Simulation summary

We ran HSE06 hybrid DFT on C₄H₆CaN₆O₈P₂ [P2₁/c] and found that its computed VBM–CBM gap is 6.59 eV.
When ZrTaFe₂ [P4/mmm] is calculated with r2SCAN meta-GGA, the computed VBM–CBM gap is 0.00 eV.
When InIr₂Te₃ [P3̄m1] is calculated with HSE06 hybrid DFT, the computed VBM–CBM gap is 0.00 eV.
We ran HSE06 hybrid DFT on K₄ReO₅ [I4] and found that its computed VBM–CBM gap is 2.13 eV.
When BaAgCu₂Cl₆ [P1̄] is calculated with HSE06 hybrid DFT, the computed VBM–CBM gap is 0.14 eV.
We ran HSE06 hybrid DFT on zinc indium telluride [I4̄2m] and found that its computed VBM–CBM gap is 1.45 eV. Experiment gives ZnIn2Te4 (phase not stated) a band gap of 1.41 eV (85 K, indirect, unpolarized reflection).
We ran HSE06 hybrid DFT on TlAgCrCl₆ [C2] and found that its computed VBM–CBM gap is 1.01 eV.
When Na2BaV2O7 [R32] is calculated with HSE06 hybrid DFT, the computed VBM–CBM gap is 5.20 eV.
We ran r2SCAN+rVV10 on KAgTiTe₃ [P2₁/m] and found that its computed VBM–CBM gap is 0.08 eV.
We ran HSE06 hybrid DFT on C₁₂H₃₀O₂₄Sm₂ [P1̄] (remark: 4f levels left out) and found that its computed VBM–CBM gap is 4.51 eV.
When Na4ScPu3S8 [R-3m] is calculated with HSE06 hybrid DFT, the computed VBM–CBM gap is 2.12 eV.
We ran r2SCAN meta-GGA on Ba₂CeBiO₆ [R3̄] and found that its computed VBM–CBM gap is 0.00 eV.
When Na₃Si₁₇ [Fd3̄m] is calculated with HSE06 hybrid DFT, the computed VBM–CBM gap is 0.00 eV. As measured, it has a band gap of 0 eV (metallic, no gap).
When InS [R-3m] is calculated with HSE06 hybrid DFT, the computed VBM–CBM gap is 1.60 eV. As measured, InS (Pnnm) has a band gap of 1.9 eV (single crystal, 300 K, optical measurements).
When SrHf₄S₈ [C2/m] is calculated with HSE06 hybrid DFT, the computed VBM–CBM gap is 0.00 eV.
We ran HSE06 hybrid DFT on Rb₂KScBr₆ [P2₁/c] and found that its computed VBM–CBM gap is 4.85 eV.